Computed values

## ordered Nb3Al0.5Ga0.5 (Pm-3)
PET-OMAD-S (machine-learned potential) results
volume: 16.9 Å³ per atom

## Ge2SbGaTe5 (P3m1), neutral V(Te) (next to 6 Ge), supercell size: 36 atoms, reference: pure elements
rev-vdW-DF2 results
defect formation energy: 1.35 eV

## FeCo intermetallic (R-3m)
GGA-PBEsol results
lattice constant a: 3.956 Å
lattice constant c: 4.843 Å
density: 8.710 g/cm³
mean distance to the nearest neighbour: 2.421 Å
mean distance from Fe to its 8 nearest neighbours: 2.422 Å
measured: FeCo (wairauite, Pm-3m): density = 8.2 g/cm³

## SnSSe (P3m1), freestanding sheet, 3-layer-thick film
HSE06 hybrid DFT results
remark: doubtful
electron affinity: 4.85 eV

## CuAl2-type Ta2Ni, (101) face, 9.6 Å thick
r2SCAN meta-GGA results
density of states within about 0.2 eV of the Fermi level: 1.016 states/eV per atom

## B2 nickel monoaluminide, (110) face, 10.2 Å thick
GGA-PBE results
work function: 4.77 eV
measured: work function = 4.81 eV (CsCl structure (B2), (110) face, photoemission low-energy cutoff)

## cubic barium fluoride, (111) face, 18.0 Å thick
GGA-PBEsol results
remark: doubtful: it includes the strain energy of another functional's geometry
surface energy: 0.32 J/m²
measured: surface energy = 0.28 J/m² (single crystal, (111) face, low temperature, cleavage)

## cobalt nickel silicide (Co2NiSi6) (P-3m1), (11-20) face, 5.7 Å thick
PET-OMat-S (machine-learned potential) results
surface energy: 1.57 J/m²